DFT-LDA gives Ti2Ga [P63/mmc] a calculated band-gap energy of 0.0 eV.
DFT (PBE) gives Bi3SbAsO4Cl [P1] a cell parameter a of 3.902 Å, a b-axis lattice constant of 6.733 Å, a lattice parameter c of 7.992 Å, a mass density of 7.800 g/cc, an avg. NN distance rNN of 2.360 Å and an average distance between As and its 4 nearest neighbours of 2.973 Å.
r2SCAN meta-GGA predicts that a cesium dopant on a calcium site in rorisite (CaFCl) (substituted fraction x = 1/8) has a cell parameter a of 3.986 Å, a lattice parameter c of 7.031 Å, a ⟨dNN⟩ (dopant site, 4-fold coordination) of 2.838 Å and a ΔV_atom/V_atom of 8.531 %.
DFT (PBEsol) gives Al2InGa3Sb6 [No. 5] an atomic volume of 23 Å^3/atom.
PET-OMAD-S+D3(BJ) (machine-learned potential) predicts that a nanosheet of P-gold monobromide (4 layers thick) has a cleavage energy Ecl of 0.5 J/m^2.
PET-OMat-S (machine-learned potential) predicts that a selenium dopant on an antimony site in beta-AgMgSb (substituted fraction x = 1/8) has an energy of substitution of -0.8 eV.
DFT (PBE) predicts that a nanosheet of WVSe4 has a WF of 5.2 eV.
AM05 gives a copper dopant on a lithium site in LiHg3 [No. 194] (1-in-6 doping, with +1.2% equibiaxial strain parallel to (0001)) a mean density of states in a window of roughly ±0.4 eV centred on EF of 0.253 states/eV per atom.
r2SCAN+SOC gives Pd substituting for Cu in CaCuP [P63/mmc] (1 in 8) (remark: doubtful: it includes the strain energy of another functional's geometry) an energy of substitution of -0.5 eV.
HSE06 hybrid DFT predicts that K2PdBrCl3 [No. 38] (remark: doubtful: it includes the strain energy of another functional's geometry) has a mixing energy relative to K2PdBr4 and K2PdCl4 in the P4/mmm structure of 1.358 meV/atom.
rev-vdW-DF2 gives a sheet of BAs [P63/mmc] (4 layers) (remark: doubtful) a cleavage energy Ecl of 0.3 J/m^2.
DFT (PBE) predicts that the (0001) surface of ω-Zr [P6/mmm] (14.5 Å film) has a mean density of states in a window of roughly ±0.2 eV centred on EF of 1.080 states/eV per atom.
PBEsol+U gives Ba2SrPbTi4O12 [No. 8] (remark: doubtful) a conduction-band effective mass of 0.65 mₑ.
Experiment gives bulk NaNbO3 (Pbcm) a band gap of 3.78 eV (295 K, spectroscopic ellipsometry). DFT (PBEsol) predicts that rhombohedral sodium niobium oxide(11-20) surface [No. 161] (film thickness 8.2 Å) has a calculated band-gap energy of 2.8 eV.
DFT-LDA gives Sn3SSe2(10-10) surface [No. 164] (film thickness 3.6 Å) (remark: doubtful: it includes the strain energy of another functional's geometry) a surface energy σ of 0.6 J/m^2.
DFT (PBE) predicts that the (100) surface of NiAl5 [C2/m] (20.0 Å film) has a mean density of states in a window of roughly ±0.2 eV centred on EF of 0.400 states/eV per atom.
AM05 gives SnSi2(101) surface [No. 141] (hydrogen-terminated film, 12.0 Å thick) (remark: doubtful: it includes the strain energy of another functional's geometry) a γ (relative to bulk and molecular H2) of 0.130 J/m^2.
DFT (PBE) predicts that cadmium tin diphosphide(11-20) surface [No. 160] (film thickness 4.2 Å) has an ionization potential of 5.5 eV.
DFT (PBEsol) gives TaNbP2(100) surface [No. 44] (film thickness 10.0 Å) (remark: doubtful: it includes the strain energy of another functional's geometry) a surface energy σ of 3.0 J/m^2.
PBE+D3(BJ) gives a nanosheet of CdI2-type cobalt(IV) oxide (5 layers thick) a cleavage energy Ecl of 0.3 J/m^2.
DFT-LDA gives tricobalt boride(010) surface [No. 62] (film thickness 9.8 Å) a mean density of states in a window of roughly ±0.2 eV centred on EF of 1.254 states/eV per atom, a DOS spin polarization near EF of -60.79 % and a largest local magnetic moment (spin contribution) of 1.373 μB.
r2SCAN meta-GGA gives In2GaB3N3P3 [P31m] an E_f of -0.3 eV atom⁻¹.
DFT (PBEsol) gives a neutral scandium-on-gallium antisite defect (site 2 of 2) in InGa5Sc2N8 [No. 111] (32-atom supercell) a calculated largest energy gap near the Fermi level of 2.041 eV and a calculated E_LUMO − E_HOMO of 2.041 eV.
r2SCAN meta-GGA predicts that neutral interstitial oxygen in K2PtC2 [No. 164] (30-atom supercell) has a largest displacement magnitude among host-lattice atoms of 0.678 Å.
MACE-MPA-0 (machine-learned potential) gives a neutral silicon vacancy (site 3 of 4) in HfTiSi4 [No. 38] (30-atom cell, μi = μi(pure element)) a defect formation energy of 1.9 eV.
DFT (PBE) predicts that the (010) surface of SnGe [Imm2] (14.4 Å film, hydrogen-capped) has a WF of 4.5 eV.
r2SCAN meta-GGA predicts that a neutral W-on-Ti antisite in TiW [Pm-3m] (32-atom cell) has a mean density of states in a window of roughly ±0.4 eV centred on EF of 1.351 states/eV per atom.
DFT (PBE) gives neutral interstitial hydrogen in θ-Al2Cu (Al-rich limit, 24-atom supercell) a defect formation energy of 0.4 eV.
In experiments on bulk AlN (zincblende, F-43m), the band gap is 5.4 eV (indirect). r2SCAN meta-GGA gives the (110) surface of AlN [F-43m] (10.8 Å film) a calculated band-gap energy of 3.1 eV.
In experiments on bulk Pd (Fm-3m), the band gap is 0 eV (a metal, no gap). r2SCAN meta-GGA predicts that fcc palladium(001) surface (film thickness 11.7 Å) has a calculated band-gap energy of 0.0 eV.
PET-OMAD-S (machine-learned potential) gives AgMg2 [No. 194] an E_f of 0.2 eV atom⁻¹.
DFT-LDA predicts that a neutral gallium-on-aluminum antisite defect in Ga3AlN4 [No. 35] (32-atom supercell at +1% (110) epitaxial strain) has an average nearest-neighbor outward relaxation at the defect site of 0.045 Å and a largest displacement magnitude among host-lattice atoms of 0.046 Å.